crystal  space group  theory  result  experiment
Ta4NbRu  Cmmm, #65  r²SCAN  elastic constant (C44) 88.0 GPa; elastic constant (C55) 114 GPa; elastic constant (C66) 75.3 GPa  -
Hf3Ga2Sb  Pbcm, #57  r²SCAN  volume 19.1 Å³/atom  -
AgSiTeO6  C2/c, #15  r²SCAN  largest spin moment within a sphere 0.49 μB; best other order less best altermagnet -6.4 meV per magnetic atom  -
Cu(IO3)2·2H2O  P21/c, #14  r2SCAN+rVV10  field gradient Vzz (Cu) -17.3 ×10²¹ V/m²; field gradient's asymmetry (Cu) 0.10; quadrupole coupling size (Cu) 92.2 MHz; highest NQR line (Cu) 46.2 MHz; field gradient Vzz (I) -55.0 ×10²¹ V/m²; field gradient's asymmetry (I) 0.14  -
Hf2MnFe  P4/mmm, #123  r2SCAN+SOC  magnetic anisotropy constant -4.30 MJ/m³; magnetic anisotropy energy -0.91 meV per magnetic atom; spin magnetisation 0.57 T  -
Ti3CrMn4  P4/mmm, #123  r²SCAN  nearest neighbours (Ti–Mn) 2.58 Å; nearest neighbours (Cr–Mn) 2.60 Å  -
Pd5Zn  C2/m, #12  r²SCAN  mean Bader charge (Pd) -0.11 e; mean Bader charge (Zn) 0.56 e  -
C2H5NaO6P2Zn  P21/c, #14  r2SCAN+rVV10  volume 10.5 Å³/atom  volume = 10.84 Å³/atom (293 K, diffraction)
C17H16N2O5  Cc, #9  r2SCAN+rVV10 shifted to the HSE06 gap  theoretical onset above band gap 0.01 eV; onset of direct absorption at 10 per μm 4.07 eV; direct absorption at 589 nm 0.00 per μm; efficiency of an ideal solar cell 0.5 μm thick by direct absorption 2.9 %  -
La6CoIn2C  R-3  r²SCAN  absorption of a small sphere in water (400 to 700 nm) 16 μm²/μm³; absorption of a small sphere in water (700 to 1350 nm) 6.1 μm²/μm³  -
Gd3MnB7  Cmcm, #63  r²SCAN  mean Bader basin volume (Gd) 15.7 Å³; mean Bader basin volume (Mn) 10.0 Å³; mean Bader basin volume (B) 10.3 Å³  -
Pt2PdIn  P21/m, #11  r²SCAN  colour CIELAB (L*) 81; colour CIELAB (a*) 2; colour CIELAB (b*) 4; colour CIELAB (C*) 4  -
MgPd3Au2  P-62m, #189  r²SCAN  plasma frequency 5.50 eV; rms Fermi velocity 7.17 ×10⁵ m/s; resistivity times mean free path 12.1 ×10⁻¹⁶ Ω m²; lowest plasma frequency 5.20 eV; highest plasma frequency 5.65 eV; resistivity times mean free path along best axis 10.9 ×10⁻¹⁶ Ω m²  -
La2YNi2  P4/mbm, #127  r²SCAN  mean Bader charge (La) 0.98 e; mean Bader charge (Y) 0.81 e; mean Bader charge (Ni) -1.39 e  -
Y4MgTe5  I4/m, #87  r2SCAN+rVV10  nearest neighbours (Mg–Te) 2.91 Å; nearest neighbours (Y–Te) 3.05 Å  -
TmCo3P2  Pmmn, #59  r²SCAN  states at the Fermi level per eV per atom of its element (Tm 5d) 0.46; states at the Fermi level per eV per atom of its element (Co 3d) 0.53; states at the Fermi level per eV per atom of its element (P 3p) 0.17  -